Computed values

crystal & symmetry & system & method & mean atomic volume [A^3/atom] & measured \\
\hline
orthorhombic tungsten platinum germanide (WPtGe) & #62 & - & GGA-PBEsol & 15.0 & - \\
trigonal barium silicide & - & -1.6% uniaxial strain along [11-20] & r²SCAN & 25.3 & unstrained BaSi2 (P-3m1): volume 25.20 Å³/atom (diffraction) \\
tetragonal Hf-Mn-Ga compound HfMn$_2$Ga$_5$ & #139 & spins alternating (101) planes & r²SCAN & 15.6 & - \\
Ga2F3 & C2/m & at 4 GPa & GGA-PBEsol & 13.3 & - \\
orthorhombic Y$_4$SnPTe$_2$ & #74 & - & r2SCAN+rVV10 & 27.8 & - \\
monoclinic Ti$_4$N$_3$SO & #8 & +1.6% biaxial strain in the (001) plane & r²SCAN & 12.1 & - \\
cubic Ir-Zn compound Ir$_7$Zn & #225 & - & SevenNet-0 (machine-learned potential) & 14.5 & - \\
Ti3MoC4 & R-3m & - & GGA-PBEsol & 9.9 & - \\
tetragonal Mg-Zr-Ag compound Mg$_4$ZrAg$_5$ & #123 & - & GGA-PBEsol & 17.9 & - \\
orthorhombic Al-Nb-W compound Al$_2$NbW$_5$ & #65 & - & HSE & 15.8 & - \\
trigonal V-W-In compound VWIn & #156 & - & GGA-PBEsol & 16.1 & - \\
LaAlC & Cmcm & - & GGA-PBEsol & 18.2 & - \\
orthorhombic Sc-Ti-Zn compound Sc$_5$TiZn$_6$ & #71 & - & r²SCAN & 18.0 & - \\
trigonal Hf$_2$SnSSe$_5$ & #156 & - & PET-OMAD-S+D3(BJ) (machine-learned potential) & 22.7 & - \\
Pb5Sn2Se2Te5 & R3m & at 2 GPa & GFN1-xTB (tight binding) & 27.0 & - \\
orthorhombic MnCoSi & - & -1% uniaxial strain along [010] & r²SCAN & 12.0 & unstrained MnCoSi (Pnma): volume 12.34 Å³/atom (diffraction) \\
Al7InP8 & P-3m1 & - & r2SCAN+D3(BJ) & 16.4 & - \\
SC16 gallium monoarsenide & - & +1.6% biaxial strain in the (001) plane & r²SCAN & 21.6 & unstrained GaAs (F-43m): volume 22.59 Å³/atom (diffraction) \\
monoclinic C$_8$H$_6$S$_2$ & #14 & -0.75% uniaxial strain along [001] & r2SCAN+D3(BJ) & 11.4 & unstrained C8H6S2 (P21/c): volume 11.96 Å³/atom (173 K, diffraction) \\
orthorhombic V-Pd compound V$_4$Pd & #69 & at 12 GPa & r²SCAN & 12.9 & - \\
rhombohedral ordered ScAs$_{0.5}$Sb$_{0.5}$ & #166 & +1.5% biaxial strain in the (10-10) plane & r²SCAN & 23.4 & - \\
tetragonal Mg-Ti-Rh-Zn compound MgTiRh$_4$Zn$_2$ & #119 & - & PET-OMat-S (machine-learned potential) & 14.3 & - \\
NbWMn₂ & Fm3̄m & - & optB86b-vdW & 13.6 & - \\
tetragonal Zn$_2$SnSiBi$_4$ & #82 & - & WC & 32.8 & - \\
rhombohedral Pt-Cu compound Pt$_3$Cu$_4$ & #160 & at 3 GPa & r²SCAN & 13.2 & - \\
tetragonal Au-Al compound Au$_7$Al & #139 & - & EAM (force field) & 17.0 & - \\
alpha-CV$_2$ & - & +2% uniaxial strain along [100] & PET-OMAD-S (machine-learned potential) & 10.7 & unstrained CV2 (Pbcn): volume 10.99 Å³/atom (diffraction) \\
tetragonal V-Pd compound V$_5$Pd & #123 & -0.8% biaxial strain in the (001) plane & r²SCAN & 13.5 & - \\
orthorhombic cesium magnesium copper arsenide (CsMg$_2$Cu$_2$As$_3$) & #47 & - & r²SCAN & 23.4 & - \\
MgLiCuGeSTe3 & P1 & - & LDA & 25.6 & - \\
cubic sodium silver rhodium chloride (Na$_2$AgRhCl$_6$) & #225 & - & GGA-PBEsol & 23.4 & - \\
rhombohedral zirconium tantalum selenide (Zr$_3$TaSe$_8$) & #166 & - & r2SCAN+rVV10 & 25.2 & - \\